Simulation summary

Mg2AsTe2 (P63/mmc), at 3 GPa; TPSS; volume: 24 Å³/atom
Pd4Ni2Ge3 (Amm2, No. 38); GGA-PBEsol; volume: 14 Å³/atom
NiAl (nickel monoaluminide) (R-3m, No. 166), +1.5% equibiaxial strain in (0001); MEAM (force field); volume: 13 Å³/atom; vs measured: unstrained NiAl (Pm-3m): volume = 11.96 Å³/atom (diffraction)
alpha-GeSe (Pnma), -2% biaxial strain in the (100) plane; rev-vdW-DF2; volume: 23 Å³/atom; vs measured: unstrained GeSe (Pnma): volume = 22.91 Å³/atom (diffraction)
LuInN2 (P4/mmm, No. 123); WC; volume: 13 Å³/atom
KLaTi2O6 (P4/mmm); PET-OMat-S+D3(BJ) (machine-learned potential); volume: 12 Å³/atom
TaWCN (Cm, No. 8), under uniaxial strain of +3% in the [010] direction; SevenNet-0 (machine-learned potential); volume: 11 Å³/atom
LiLaPbP2 (Pmmm, No. 47), under uniaxial strain of -0.75% in the [100] direction; GGA-PBE; volume: 22 Å³/atom
GaBNSb (R3m, No. 160), at 6 GPa; PET-MAD-S 1.6 (machine-learned potential); volume: 14 Å³/atom
In2Ga3AsN6 (P3m1, No. 156); GFN1-xTB (tight binding); volume: 15 Å³/atom
ScInN2 (P4/mmm), -0.75% uniaxial strain along [001]; optB88-vdW; volume: 12 Å³/atom
SrSnS3 (R3m, No. 160); PET-OMat-S (machine-learned potential); volume: 25 Å³/atom
TaNb2VN4 (R3m, No. 160), at 1.5 GPa; PET-OMat-S (machine-learned potential); volume: 11 Å³/atom
β-Sn3N4 (P63/m), started as P63/m; MACE-MPA-0 (machine-learned potential); volume: 17 Å³/atom
rock-salt magnesium sulfide, under uniaxial strain of -1% in the [001] direction; SevenNet-l3i5 (machine-learned potential); volume: 18 Å³/atom; vs measured: unstrained MgS (Fm-3m): volume = 17.61 Å³/atom (diffraction)
Y3InN4 (R-3m, No. 166), -2.4% equibiaxial strain in (0001); GGA-PBE; volume: 14 Å³/atom